According to r2SCAN meta-GGA, RuMg2O4 (space group P4122, No. 91) has an atomic volume of 10.8 A^3/atom.
At the r2SCAN meta-GGA level, Zr3Y4O12 (space group P1, No. 1) (no spin) shows an atomic volume of 13.2 A^3/atom.
According to r2SCAN meta-GGA, HfGeO4 (space group I41/amd, No. 141) has an atomic volume of 11.6 A^3/atom. Experimentally, HfGeO4 (I41/a) has a volume of 10.34 Å³/atom (diffraction).
At the r2SCAN meta-GGA level, Hf2Si (space group I4/mcm) shows an atomic volume of 18.5 A^3/atom.
According to r2SCAN meta-GGA, ThB4 (space group P4/mbm) has an atomic volume of 10.9 A^3/atom. As measured, it has a volume of 10.83 Å³/atom (diffraction).
At the r2SCAN meta-GGA level, Th3SiBi2 (space group Fddd, No. 70) shows an atomic volume of 31.9 A^3/atom.
At the r2SCAN meta-GGA level, CoPr2C (space group Immm, No. 71) shows an atomic volume of 23.6 A^3/atom.
At the r2SCAN meta-GGA level, CoZr2Ge2 (space group C2/m, No. 12) shows an atomic volume of 16.9 A^3/atom.